First-principles data

We ran PBEsol on NbV2C2 (R-3m) and found that its resistivity ρ at 300 K is 17 μΩ cm. When monoclinic As<sub>2</sub>Te<sub>3</sub> (-3% uniaxial strain along [001]) is calculated with SevenNet-l3i5+D3(BJ) (machine-learned potential), the volume is 27 Å3/atom. As measured, unstrained As2Te3 (C2/m) has a volume of 28.25 Å³/atom (diffraction). We ran HSE06 on ordered Ga<sub>0.5</sub>Al<sub>0.5</sub>BN<sub>2</sub> (Amm2) and found that its calculated bandgap energy is 4.4 eV. We ran r²SCAN on SrAl2PtPb (I4mm) and found that its calculated bandgap energy is 0.0 eV. We ran PBEsol on Ni<sub>3</sub>Cu (Fmmm) and found that its volume is 11 Å3/atom. When AsP (P-3m1) (at 4 GPa) is calculated with r²SCAN+D3(BJ), the relative volume variation is -14.27 %. When ZnP<sub>2</sub>Te (R3m) is calculated with rev-vdW-DF2 (remark: without LO-TO splitting), the highest-frequency Γ mode without LO–TO splitting is 377 cm-1. When Si5C3Sn2 (Imm2) is calculated with HSE06, the volume is 16 Å3/atom.